First-principles data

Calculations on orthorhombic BiGaAg6 (Pmm2) (-0.75% biaxial strain parallel to (001)) with SevenNet-0 (machine-learned potential) yield a V/N of 19.9 Å3/atom.

With PET-OMat-S (machine-learned potential), we obtain for monoclinic ordered Ta1.5Nb0.5O5 (Pm) (uniaxial strain ∥ [001]: +0.5%) a V/N of 14.2 Å3/atom.

Calculations on Hf2N (P42/mnm) with MACE-MPA-0 (machine-learned potential) yield a V/N of 15.5 Å3/atom.

With LDA, we obtain for titanium dioxide(B) (+0.8% biaxial strain parallel to (001)) a V/N of 11.7 Å3/atom. In experiments on unstrained TiO2 (P42/mnm), the volume is 10.38 Å³/atom (diffraction).

With GGA-PBE, we obtain for rhombohedral Ga7CCl12 (R-3) (under 8 GPa pressure) a V/N of 18.7 Å3/atom.

Calculations on rhombohedral Ta2AgLiO6 (R32) with PET-OMat-S (machine-learned potential) yield a V/N of 11.8 Å3/atom.

Calculations on orthorhombic SnSi2Ge3 (C2221) with GGA-PBEsol yield a V/N of 23.5 Å3/atom.

Calculations on trigonal BiCuS2 (P3m1) (under 2 GPa pressure) with GGA-PBE yield a V/N of 23.2 Å3/atom. Measurements on BiCuS2 (Pnma) at ambient pressure find a volume of 21.85 Å³/atom (diffraction).

With MACE-MPA-0 (machine-learned potential), we obtain for rhombohedral TiTaB2 (R-3m) a V/N of 11.8 Å3/atom.

With RPBE+D4, we obtain for luzonite-type Ga0.75Al0.25As (+1.2% biaxial strain parallel to (001)) a V/N of 22.5 Å3/atom.

With GGA-PBE, we obtain for rock-salt TiN (Fm-3m) a V/N of 9.6 Å3/atom. In the lab, it shows a volume of 9.51 Å³/atom (diffraction).

Calculations on orthorhombic ruthenium disulfide (Pnnm) with GGA-PBEsol yield a V/N of 15.0 Å3/atom. Experimentally, RuS2 (Pa-3) has a volume of 14.72 Å³/atom (diffraction).